Simulation summary

tetragonal ordered Sn₀.₂Si₀.₈C (I4̄, #82), neutral silicon vacancy, calculated in a cell of 30 atoms; mBJ; net spin magnetisation per cell 2 μB; highest spin moment of any atom 0.412 μB
rhombohedral Si₅CGe₄ (R3m, #160), (112̄0) surface, slab thickness = 5.6 Å; PBEsol; average DOS within approximately ±0.2 eV of the Fermi level 0.324 states/eV per atom
trigonal Mg₃Sb₂, lithium on the magnesium site (7-fold site), substituted fraction x = 1/18; PBEsol; substitution energy 0.04 eV
orthorhombic Fe₂PtNi₉ (Cmmm, #65); SCAN; total magnetic moment per atom 1.08 Bohr magnetons per atom
Sc3In2AlN6 (P3m1); PBE; lattice parameter a 3.490 angstrom; lattice parameter c 16.37 angstrom
trigonal MgZn₂S₃ (P3m1, #156), tellurium on the sulfur site (site 5 of 6), substituted fraction x = 1/24; PBE (remark: doubtful: it includes the strain energy of another functional's geometry); substitution energy 1.81 eV
rock-salt SnSe (Fm3̄m, #225), (0 0 1) surface, slab thickness = 12.1 Å; PBE; specific surface energy 0.10 J/m2
Y2Sc2AlInN6 (P2/m); MACE-MPA-0 (machine-learned potential); K0 181 GPa
trigonal Ge₇Si₅ (P3m1, #156), neutral silicon vacancy (site 4 of 5), calculated in a cell of 48 atoms; r2SCAN; mean radial shift ⟨Δr⟩ of the defect's first neighbours (negative if inward) -0.160 angstrom; max. displacement of host atoms 0.335 angstrom
trigonal InGaNAs (P3m1, #156); PET-OMAD-S (machine-learned potential); formation enthalpy -0.11 eV per atom
rhombohedral Sc₂Al₅InO₁₂ (R3, #146); PBEsol; me* 0.51 m_0
ZrTa2C3 (P-3m1), Sc substituting for Zr, 1 in 4; vdW-DF-cx; average DOS within approximately ±0.4 eV of the Fermi level 0.279 states/eV per atom
cubic CaF₂, (1 1 1) surface, slab thickness = 15.7 Å; r2SCAN+D4; valence band maximum below the vacuum level 8.52 eV; vs experimental value: CaF2 (Fm-3m): ionisation energy = 11.96 eV (printed as work function, counted from valence band top)
trigonal ordered GaTe₀.₅Se₀.₅ (P3̄m1, #164); r2SCAN+D3(BJ); calculated band-gap energy 0.94 eV; vs experimental value: GaTe0.5Se0.5 (alloy, monoclinic, C2/m): band gap = 1.8 eV (nanostructure, photoluminescence)
Sc2O3 (C2/m), (100) surface, 22.6 Å film; PW91; E_vac − E_CBM 2.77 eV
tetragonal BaHfO₂S (P4mm, #99), neutral hafnium vacancy, calculated in a cell of 30 atoms; r2SCAN; net spin magnetisation per cell 3.999 μB; highest spin moment of any atom 0.860 μB
trigonal MgZn₂O₃ (P3m1, #156), neutral oxygen vacancy (site 3 of 6), 36-atom cell, chemical potentials of the pure elements; MACE-MPA-0 (machine-learned potential); formation enthalpy 4.78 eV
monoclinic MoSSe (Cm, #8), sheet, 1-layer-thick film; LDA; calculated minimum direct energy gap 1.568 eV
1T-TiSe₂, sheet, 2-layer slab; PBE+D3(BJ); electron work function 5.34 eV
Cd (Fm-3m); rSCAN; average DOS within approximately ±0.4 eV of the Fermi level 0.362 states/eV per atom; C11 74.65 GPa; C12 40.68 GPa; C44 -5.39 GPa
rhombohedral ordered Al₀.₇₅In₀.₂₅ (R3̄m, #166), tin on the indium site, 11.1% Sn-doped, under -1.5% (111) epitaxial strain; r2SCAN; average DOS within approximately ±0.4 eV of the Fermi level 0.400 states/eV per atom
Sc2Ge2S5 (P-3m1); HSE03; calculated band-gap energy 1.24 eV
B1 TiC, neutral carbon interstitial, calculated in a cell of 32 atoms; r2SCAN; average DOS within approximately ±0.4 eV of the Fermi level 0.163 states/eV per atom
orthorhombic perovskite SrHfO₃ (Pnma, #62), (0 0 1) surface, slab thickness = 11.5 Å; PBEsol; specific surface energy 1.32 J/m2